First-principles data

r2SCAN+D3 run on crednerite CuMnO2 finished: spin moment of Mn = 3.25 μB [observed: ordered moment 3.03 μB (for Mn, roughly, at 4 K, by neutron diffraction, on a powder)]
r2SCAN0 run on stephanite (Ag5SbS4), at the r²SCAN equilibrium geometry finished: calculated band gap = 2.51 eV [observed: band gap 1.62 eV (stephanite, powder, diffuse reflectance spectroscopy)]
r2SCANh run on Rb2ZrF6 (space group P-3m1) finished: volume = 17.2 Å³ per atom [observed: volume 17.60 Å³/atom (diffraction)]
revTPSS run on B2 ScAl finished: volume = 18.9 Å³ per atom
LC-ωPBE run on KY(TeO3)2 (space group Pnma), on the r2SCAN structure finished: calculated band gap = 9.33 eV
revPBE+D3, Reuss's bound, as under hydrostatic pressure run on tetragonal CsPb2Br5 (space group I4/mcm, No. 140) finished: bulk modulus = 13 GPa [observed: bulk modulus 11.5 GPa (tetragonal layered, high-pressure diffraction)]
GGA-PBEsol run on SnNb2O6 (space group C2/c, No. 15) finished: calculated least direct gap = 1.80 eV
r2SCAN+rVV10 run on V2CAs (space group P63/mmc) finished: formation energy = -0.65 eV per atom
LAK run on ZnBr2 (space group I41/acd, No. 142) finished: lattice constant a = 11.399 Å, lattice constant c = 22.155 Å [observed: a = 11.434, c = 21.8 Å]
PBE0 run on spinel CoCr2O4 (remark: of the electrons alone, at long wavelengths) finished: refractive index = 2.16, birefringence = 0.000
revPBE+D3 run on chalcopyrite CuGaSe2 finished: elastic constant C33 = 93.2 GPa, elastic constant C44 = 40.1 GPa, elastic constant C66 = 41.0 GPa
HSE06+D3 run on DyNiSb (space group F-43m) (remark: 4f levels left out) finished: calculated band gap = 0.48 eV [observed: band gap 0.13 eV (quoted experiment)]
revTPSS run on ScMn2 Laves phase finished: spin moment of Mn = 1.73 μB
r²SCAN run on chalcopyrite CdSiAs2 (space group I-42d, No. 122) finished: lattice constant a = 5.926 Å, lattice constant c = 10.901 Å [observed: a = 5.884, c = 10.882 Å (chalcopyrite, 298 K)]
optB86b-vdW run on La3CuO2S3 (space group Pnma) finished: formation energy = -2.57 eV per atom
r2SCAN+rVV10 with independent particles and G0W0's gap, where absorption reaches 1 per μm run on NaI (space group Fm-3m, No. 225), at the r2SCAN+rVV10 geometry finished: calculated optical gap = 6.24 eV [observed: band gap 5.9 eV]